Computed values

## SiO2 (silicon dioxide) [Fddd]
PBE0 results
computed Eg^dir: 8.270 eV
measured: SiO2 (P42/mnm): optical gap 8.75 eV (single crystal, 290 K, optical absorption threshold)

## TiMo2ReS8 [P3m1]
DFT-LDA results
computed energy band gap: 0.00 eV

## ScGaN2 [R-3m], on the lattice of ScInN2
DFT (PBEsol) results
average electronic part of the relative permittivity: 10.13
lowest optical-branch frequency at the BZ center (negative for an imaginary mode): 27.16 1/cm

## Pb2ZrHfO6 [R3m]
DFT (PBE) results
mean atomic volume: 14.8 Å^3/atom

## Ru3HgC [Pm-3m]
DFT-LDA results
computed energy band gap: 0.00 eV

## VSi3 [Pm-3n]
PW91 results
enthalpy of formation: 0.10 eV per atom

## Cs2NaLaCl6 (cesium sodium lanthanum chloride) [P4/mmm]
DFT-LDA results
remark: doubtful: it includes the strain energy of another functional's geometry
enthalpy of formation: -2.26 eV per atom
measured: Cs2NaLaCl6 (ideal cryolite (elpasolite), cubic, Fm-3m): formation enthalpy -2391 kJ/mol (single crystal, 298 K, solution calorimetry with thermochemical cycle)

## AuBiNb2O6 [Pmm2], -4.5% biaxial strain in the (100) plane
DFT (PBEsol) results
longest Au bond length in the first coordination shell: 3.190 Å
ε⊥ (normal to the (100) plane): 3.410 %

## Y2AsPS8 [I-4m2]
SevenNet-l3i5 (machine-learned potential) results
lowest optical-branch frequency at the BZ center (negative for an imaginary mode): -47.46 1/cm

## Ti3Cr2N5 [C2/m], +1.6% biaxial strain in the (010) plane, other dimensions held
rVV10 results
net magnetization: 0.40 μB/atom

## Ge2InTaO6 [P4/mmm]
HSE06@PBE results
computed energy band gap: 2.13 eV

## GeSb (germanium antimonide) [Fm-3m], on the lattice of SnSb
DFT (PBEsol) results
D(E) averaged from about 0.2 eV below to about 0.2 eV above EF: 0.643 states/eV per atom
mean magnitude of the group velocity on the Fermi surface: 12.74 10⁵ m/s
Hill-averaged shear modulus GH: 23.73 GPa
aggregate Young's modulus Y (VRH): 55.07 GPa
c11: 74.67 GPa
c12: 3.21 GPa

## Sn2GeSiN4 [Cm]
PET-OMat-S (machine-learned potential) results
mean atomic volume: 13.7 Å^3/atom

## CuAl3 [R-3m]
DFT (PBEsol) results
D(E) averaged from about 0.2 eV below to about 0.2 eV above EF: 0.412 states/eV per atom
mean magnitude of the group velocity on the Fermi surface: 9.190 10⁵ m/s

## MgHfO3 [R-3]
DFT (PBE) results
mean atomic volume: 11.7 Å^3/atom

## WCoGe [P-62m], on the lattice of WPdGe
DFT-LDA results
D(E) averaged from about 0.2 eV below to about 0.2 eV above EF: 1.279 states/eV per atom
spin polarization near EF: -21.56 %
maximum atom-resolved spin moment: 0.750 μ_B

## TaNb2C3 [R32], +3% uniaxial strain along [0001], other dimensions held
PET-MAD-S 1.6 (machine-learned potential) results
remark: without LO-TO splitting
highest optical phonon frequency at Γ: 485 1/cm

## CuPt-ordered InGaSb2 [R3m], -1.6% biaxial strain in the (0001) plane
DFT (PBE) results
mean atomic volume: 32.2 Å^3/atom

## MoSeTe [P-6m2], +1.2% biaxial strain in the (0001) plane
GLLB-SC results
computed energy band gap: 0.59 eV

## VW3MoC4N [Cm]
DFT (PBEsol) results
mean atomic volume: 10.0 Å^3/atom

## Pb4Te3Se [R3m]
DFT (PBE) results
remark: doubtful: it includes the strain energy of another functional's geometry
enthalpy of formation: -0.42 eV per atom

## Sn2GeSiO8 [P2/m], +3% biaxial strain in the (001) plane
MACE-MPA-0 (machine-learned potential) results
energy relative to the unstrained structure: 18.20 meV/atom
mean biaxial stress (tension positive): 8.948 GPa

## chalcopyrite AIS, -3% biaxial strain in the (110) plane
SevenNet-l3i5 (machine-learned potential) results
mean atomic volume: 24.6 Å^3/atom
measured: unstrained AgInS2 (I-42d): volume 24.16 Å³/atom (diffraction)

## ZrTiO4 (zirconium titanate) [P-4m2], at 2 GPa
DFT (PBE) results
remark: doubtful
me*: 1.04 m0

## Nb6CN5 [P2/m]
revPBE results
D(E) averaged from about 0.4 eV below to about 0.4 eV above EF: 0.450 states/eV per atom

## tetragonal tungsten disilicide, +2% uniaxial strain along [001], other dimensions held
DFT (PBE) results
computed energy band gap: 0.00 eV
measured: WSi2 (hexagonal, P6222): band gap 0.4 eV (film, resistivity vs temperature)

## Ni4ZnO5 [Immm]
DFT (PBE) results
remark: doubtful
D(E) averaged from about 0.2 eV below to about 0.2 eV above EF: 0.309 states/eV per atom
spin polarization near EF: 8.13 %

## MnFe6Pt2Pd [P4mm], +0.5% uniaxial strain along [001]
DFT (PBEsol) results
D(E) averaged from about 0.2 eV below to about 0.2 eV above EF: 0.896 states/eV per atom
spin polarization near EF: -15.89 %
maximum atom-resolved spin moment: 2.885 μ_B
energy relative to the unstrained structure: 0.120 meV/atom
axial stress under uniaxial loading (tensile positive): 0.626 GPa

## fluorite-type PtIn2, on the lattice of PtSn2
DFT (PBE) results
D(E) averaged from about 0.2 eV below to about 0.2 eV above EF: 0.417 states/eV per atom
mean magnitude of the group velocity on the Fermi surface: 10.59 10⁵ m/s

## Al2GaNAs2 [P3m1]
DFT (PBEsol) results
D(E) averaged from about 0.2 eV below to about 0.2 eV above EF: 0.103 states/eV per atom

## CuAu-ordered GaAlAs2 [P-4m2]
PET-MAD-S 1.6 (machine-learned potential) results
Debye temperature derived from elastic moduli: 347.9 K

## AuGa [Cmmm]
PET-OMat-S (machine-learned potential) results
enthalpy of formation: -0.12 eV per atom